melilite Sr2CoGe2O7; DD-r2SCANH (remark: doubtful); calculated widest gap near the Fermi level: 4.408 eV
CaAg2C2O6 (R-3), Pb(Ag), 1 out of 8; HSE06; calculated widest gap near the Fermi level: 1.853 eV; calculated gap between filled and empty levels: 0.806 eV; net spin moment of the cell: 0.999 μB; largest spin moment on one atom: 0.199 μB
stillwellite-type PbBPO5, neutral O(i), 24-atom simulation cell; PBEsol; calculated widest gap near the Fermi level: 4.062 eV; calculated gap between filled and empty levels: 4.062 eV
chalcopyrite ZnSiAs2 (I-42d), Cu(Si), 1 out of 10; HSE06; calculated widest gap near the Fermi level: 1.431 eV; calculated gap between filled and empty levels: 0.000 eV [lab value: undoped ZnSiAs2 (chalcopyrite, I-42d): band gap 1.7 eV (298 K)]
ordered AlAs0.4Sb0.6 (Cm); HSEsol; calculated widest gap near the Fermi level: 1.307 eV; calculated gap between filled and empty levels: 1.307 eV
tetragonal WO3 (P4/nmm), Bi(W), dopant: Bi, 25%; rSCAN; calculated widest gap near the Fermi level: 1.477 eV; calculated gap between filled and empty levels: 0.000 eV [lab value: undoped WO3 (P21/c): band gap 2.75 eV (crystalline)]
Li4ZnN2 (R-3m), neutral V(N), 28-atom simulation cell; MS1; calculated widest gap near the Fermi level: 0.794 eV; calculated gap between filled and empty levels: 0.000 eV
beta-BiNbO4, Ir(Nb) (site 1 of 2), 1 out of 4; B3LYP; calculated widest gap near the Fermi level: 1.916 eV; calculated gap between filled and empty levels: 1.916 eV; net spin moment of the cell: 2 μB; largest spin moment on one atom: 0.836 μB [lab value: BiNbO4 (P-1): optical gap 3.36 eV (at an unstated temperature, by diffuse reflectance, on a polycrystal)]
ZnGa2Se4 (P-42m); evGW0@r2SCAN; calculated widest gap near the Fermi level: 2.370 eV; calculated gap between filled and empty levels: 2.370 eV [lab value: ZnGa2Se4 (defective stannite, I-42m): band gap 2.32 eV (single crystal, 298 K, optical absorption)]
CaSnO3 (R-3), Pd substituting for Sn, 1 in 8; DD-RSH-CAM; calculated widest gap near the Fermi level: 6.015 eV; calculated gap between filled and empty levels: 6.015 eV [lab value: undoped CaSnO3 (R-3): band gap 4.4 eV (powder, optical absorption)]
Na2LiTlCl6 (R3), neutral Na vacancy (site 2 of 2), 40-atom cell; HSE06 (remark: doubtful: the run may have ended in a false, metastable or unconverged electronic or spin state); calculated widest gap near the Fermi level: 3.656 eV; calculated gap between filled and empty levels: 0.000 eV; largest spin moment on one atom: 0.078 μB
ordered WS0.25Te1.75 (Pm), As(Te) (site 6 of 7), 1 out of 14; HSE06 (remark: doubtful); calculated widest gap near the Fermi level: 0.650 eV; net spin moment of the cell: 0.000 μB; largest spin moment on one atom: 0.000 μB
HfSnS4 (P3m1), neutral V(S) (site 4 of 8), 48-atom simulation cell; rVV10; calculated widest gap near the Fermi level: 0.570 eV; calculated gap between filled and empty levels: 0.570 eV
MnHfAs2O8 (I-4m2); GW (G0W0 from r2SCAN) (remark: not the ground state); calculated widest gap near the Fermi level: 4.171 eV; calculated gap between filled and empty levels: 4.171 eV
Fr2LaAgBr6 (Fm-3m); TASK; calculated widest gap near the Fermi level: 4.125 eV; calculated gap between filled and empty levels: 4.125 eV
U3O8 (Cmcm); PBEsol0 (remark: doubtful); calculated widest gap near the Fermi level: 2.934 eV [lab value: U3O8 (Amm2): band gap 1.89 eV (film, UV-vis spectroscopy)]
GaAl4BN6 (P3); r2SCAN; calculated widest gap near the Fermi level: 4.516 eV; calculated gap between filled and empty levels: 4.516 eV
MgCu2SiSTe3 (Cm); MGGAC; calculated widest gap near the Fermi level: 1.526 eV; calculated gap between filled and empty levels: 1.526 eV
ordered Sc0.375In0.375Ga0.25N (C2/m), neutral In(Sc) (site 2 of 2), 48-atom simulation cell; evGW0@r2SCAN; calculated widest gap near the Fermi level: 2.187 eV; calculated gap between filled and empty levels: 2.187 eV
InAl5Sb6 (Pm), Ti(Al) (site 3 of 5), 1 out of 10; N12-SX; calculated widest gap near the Fermi level: 1.178 eV; calculated gap between filled and empty levels: 1.178 eV; net spin moment of the cell: 1 μB; largest spin moment on one atom: 0.859 μB
ordered Ge0.25Si0.75 (Cmcm), (010) biaxial strain, ε_∥ = +2.4%; HSE06; calculated widest gap near the Fermi level: 0.729 eV; calculated gap between filled and empty levels: 0.729 eV
rhombohedral cadmium metastannate, Er at the Sn position, sublattice concentration 1/8; PBEsol; calculated widest gap near the Fermi level: 0.500 eV; calculated gap between filled and empty levels: 0.462 eV [lab value: undoped CdSnO3 (ilmenite, R-3): band gap 3.07 eV]
ordered Cd0.875Zn0.125Se0.625Te0.375 (P3m1); CAM-B3LYP; calculated widest gap near the Fermi level: 3.244 eV; calculated gap between filled and empty levels: 3.244 eV
orthorhombic BeSiN2 (Pna21), W(Si), 1 out of 16; PBEsol; calculated widest gap near the Fermi level: 2.645 eV; calculated gap between filled and empty levels: 0.639 eV